formula, symmetry, lab value, theory, volume [Å^3/atom]
InGaSeS, P63mc, -, HSE06+D3, 24.5
rhombohedral B9C2N9, No. 160, -, r2SCAN, 5.9
MgGa2GeN4, I-42m, -, r²SCAN+rVV10, 11.5
orthorhombic Sc3SiSe2, No. 71, -, PBEsol, 19.7
CsGaSe2-mC64, -, -, r²SCAN+rVV10, 31.6
monoclinic Na2PbNiO4 (sodium lead nickel oxide), No. 12, -, r²SCAN+U, 11.8
β-bismuth monoiodide, -, volume = 39.78 Å³/atom (diffraction), r²SCAN+rVV10, 40.1
tetragonal Ba10O9 (barium oxide), No. 123, -, r²SCAN+rVV10, 22.3
trigonal Na4Li2O (sodium lithium oxide), No. 164, -, r2SCAN, 22.7
ZrFe5, F-43m, -, r2SCAN, 13.6
trigonal Pt2SiS6, No. 162, -, r²SCAN+rVV10, 19.0
tetragonal CoNi2 intermetallic, No. 139, -, r2SCAN, 10.6
rhombohedral rhenium tribromide, No. 166, -, r2SCAN, 32.3
Li5Sc4TiIr4InSn5, I-4, -, r²SCANh, 17.0
tetragonal lanthanum fluorosulfide, No. 129, volume = 18.96 Å³/atom (diffraction), r2SCAN, 19.1
cubic Sr4Al7Si16 (strontium aluminum silicide), No. 218, -, r2SCAN, 21.8